At the CAM-B3LYP level, Ba5B3O9F (space group Pnma) (with r2SCAN cell and atomic positions) shows a theoretical band gap of 8.78 eV. In the lab, Ba5B3O9F (Pnma) shows an optical gap of 5.3 eV (orthorhombic, Sr5(BO3)3F type, single crystal, 300 K, optical absorption).
According to HSEsol, vacancy-ordered double perovskite Rb2TeBr6 (space group Fm-3m) has a lattice constant a of 10.714 Å. In the lab, Rb2TeBr6 (Fm-3m) shows a = 10.713 Å (X-ray diffraction).
At the r²SCAN+D4 level, SrB4O7 (space group Pmn21) shows an energy of formation of -2.86 eV/atom. Measurements on SrB4O7 (Pmn21) find a formation enthalpy of -3332.6 kJ/mol (orthorhombic, 298 K).
At the r²SCAN+D4 level, pyrochlore Ta2Sn2O7 shows a lattice constant a of 10.614 Å. Experimentally, Ta2Sn2O7 (Fd-3m) has a = 10.48 Å (diffraction).
At the BLYP level, Mn3Si (space group Fm-3m) shows a lattice constant a of 5.719 Å. When it is measured, a = 5.72 Å (cubic AlFe3-type, powder, 300 K, X-ray diffraction).
At the HISS level, ilmenite TiNiO3 (geometry optimized at the r²SCAN+U level) shows a theoretical least direct gap of 5.14 eV.
At the revPBE level, TaYbBa2O6 (space group Fm-3m) shows an energy of formation of -2.84 eV/atom.
According to HSEsol, β-AgI has a lattice constant a of 4.593 Å and a lattice constant c of 7.489 Å. Measurements on it find a = 4.58, c = 7.49 Å (wurtzite, 93 K).
At the rVV10 level, A15 IrV3 shows a longitudinal speed of sound of 6.18 km/s, a transverse speed of sound of 3.40 km/s and a Debye temperature of 467 K. As measured, it has a Debye temperature of 445 K (calorimetric, specific heat).
At the B3LYP level, Tl2Hg3Se4 (space group C2/c) (remark: it relaxed far from the starting structure) shows a volume of 36.9 Å³/atom. In the lab, Tl2Hg3Se4 (C2/c) shows a volume of 27.26 Å³/atom (293 K, diffraction).
According to r²SCAN+rVV10, Ti3GeC2 (space group P63/mmc) has a lattice constant a of 3.084 Å and a lattice constant c of 17.762 Å. Experimentally, it has a = 3.07, c = 17.76 Å.
According to optB86b-vdW, FeB-type MnB has a lattice constant a of 5.421 Å, a lattice constant b of 2.973 Å and a lattice constant c of 4.098 Å. As measured, it has a = 5.56, b = 2.977, c = 4.145 Å (diffraction, on the paper's own axes).